Computed values

Q: What does LDA give for RhKF6 (R-3) ((10-10)-plane biaxial strain: +1%)?
A: The net moment is 0.25 μB per atom.

Q: What does PET-MAD-S 1.6 (machine-learned potential) give for MoTaSi2C4 (P3m1) (P3m1-type order, 10% pairs of dissimilar atoms)?
A: The energy relative to the P3m1 order with 20% unlike pairs is 17.07 meV/atom.

Task: estimate the r2SCAN result for Hf4N3 (R-3m) (+3% biaxial strain in the (0001) plane).
Answer: lattice constant a 3.299 Å, lattice constant c 30.45 Å, density 13.12 g/cm³, mean distance to the nearest neighbour 2.274 Å, shortest distance from N to its first shell of neighbours 2.249 Å and longest distance from N to its first shell of neighbours 2.316 Å
As measured, unstrained Hf4N3 (ζ, R-3m) has a = 3.214, c = 31.12 Å (X-ray powder diffraction).

Task: estimate the HSE06 result for ThNa2Sb2 (P-3m1).
Answer: computed smallest direct gap 1.602 eV

Q: What does LAK give for MoHfSeTe3 (P-6m2)?
A: The density of states within about 0.4 eV of the Fermi level is 0.317 states/eV per atom.

Q: What does PET-OMat-S (machine-learned potential) give for CoTi2 (I4/mcm)?
A: The volume is 14.8 Å³ per atom.
Experiment gives CoTi2 (Fd-3m) a volume of 12.70 Å³/atom (diffraction).

Task: estimate the r2SCAN result for Cd2Cu2Cs2Se3S (Cm).
Answer: hole mass (harmonic mean over directions) 1.296 m_e

Q: What does MACE-MPA-0 (machine-learned potential) give for Zr3GaC (Cmcm)?
A: The volume is 17.5 Å³ per atom.

Q: What does HSE06+D3 give for C16H8N2 (P-1)?
A: The lattice constant a is 3.872 Å, the lattice constant b is 8.372 Å, the lattice constant c is 9.068 Å, the density is 1.385 g/cm³, the mean distance to the nearest neighbour is 1.168 Å and the shortest distance from N to its first shell of neighbours is 1.157 Å.
Experimentally, it has a = 3.798, b = 8.391, c = 9.099 Å (103 K, X-ray diffraction, on the paper's own axes).

Task: estimate the HSE06 result for MnCo2Bi3S6 (C2/m) (remark: doubtful).
Answer: volume 20.6 Å³ per atom

Task: estimate the r2SCAN result for Li2UBa2S5 (C2/m).
Answer: computed band gap 0.68 eV

Task: estimate the r2SCAN-L result for Ni2CoIrSi8 (R-3m) (under 6 GPa pressure).
Answer: density of states within about 0.4 eV of the Fermi level 0.192 states/eV per atom

Q: What does PBEsol give for AlSc2 (P63/mmc) ((10-10)-plane biaxial strain: +1%)?
A: The volume is 21.0 Å³ per atom.

Q: What does PET-OMat-S (machine-learned potential) give for AlIn2P2As (P3m1)?
A: The energy of formation is -0.31 eV per atom.

Task: estimate the r2SCAN result for silver metasilicate (P212121) ((001)-plane biaxial strain: +0.75%).
Answer: longest distance from Ag to its first shell of neighbours 2.917 Å and strain normal to the (001) plane -1.304 %

Task: estimate the LDA result for Bi2S2Se (Immm).
Answer: lowest optical phonon at the zone centre (negative if imaginary) -39.69 cm⁻¹

Q: What does LDA give for TaCs2OI5 (I4mm)?
A: The energy of formation is -1.77 eV per atom.

Task: estimate the mBEEF result for infinite-layer NiLaO2 (remark: doubtful).
Answer: largest spin moment on one atom 0.989 μB

Task: estimate the SOGGA result for GaRu3C (Pm-3m) (constrained to the Co3GaC lattice).
Answer: bulk modulus 724 GPa

Task: estimate the PBEsol result for In5Te6 (C2/m).
Answer: energy of formation -0.28 eV per atom

Q: What does OFR2 give for Fe2V (I4/mmm) (remark: doubtful)?
A: The net moment is 1.08 μB per atom.

Task: estimate the PBEsol result for MgFe2MnN (P4/mmm).
Answer: lowest optical phonon at the zone centre (negative if imaginary) 169.2 cm⁻¹

Q: What does rVV10 give for C4Cl4S3 (P-1) ((001)-plane biaxial strain: +0.75%)?
A: The energy relative to the unstrained cell is 0.198 meV/atom and the mean in-plane stress, positive in tension is 0.196 GPa.

Q: What does r2SCAN+rVV10 give for ReTiS3Se (R3m)?
A: The density of states within about 0.2 eV of the Fermi level is 0.497 states/eV per atom, the spin polarisation near the Fermi level is 58.97 % and the largest spin moment on one atom is 0.426 μB.

Q: What does r2SCAN+rVV10 give for CdI2-type FeBr2 (P-3m1) (spins 120° spiral)?
A: The net moment is 0.00 μB per atom.
Experimentally, FeBr2 (P-3m1) has a saturation moment per atom of 1.416 μB (in a saturating field, 4.2 K, magnetization above the metamagnetic transition at 3.15 T).

Q: What does r2SCAN give for TaLiSe2 (P63/mmc) (constrained to the LiTaS2 lattice) (remark: without LO-TO splitting)?
A: The top optical phonon is 493 cm⁻¹.

Task: estimate the HSE06 result for ordered TiP0.5Sb0.5 (P63/mmc).
Answer: computed band gap 0.00 eV

Q: What does r2SCAN give for Ni2Sc7Te2 (Imm2) (uniaxial strain ε = -3% along [100])?
A: The volume is 21.3 Å³ per atom.

Task: estimate the HSE06 result for L10 PtCo (P4/mmm) (uniaxial strain ε = -0.5% along [001]).
Answer: net moment 1.25 μB per atom
Measurements on unstrained PtCo (P4/mmm) find a net moment of 1.2 μB/atom.

Q: What does DD-RSH-CAM give for HfO2 (Pca21)?
A: The computed smallest direct gap is 7.339 eV.
Experimentally, HfO2 (monoclinic, P21/c) has a smallest direct gap of 5.61 eV (powder, 300 K, diffuse reflectance).

Task: estimate the BLYP result for Ga4Zn2ZrHf (I4/mmm) ((110)-plane biaxial strain: -0.5%).
Answer: density of states within about 0.2 eV of the Fermi level 0.277 states/eV per atom

Task: estimate the rVV10 result for C6Cl4O2 (P21/c) ((001)-plane biaxial strain: +3%).
Answer: energy relative to the unstrained cell 1.356 meV/atom and mean in-plane stress, positive in tension 0.407 GPa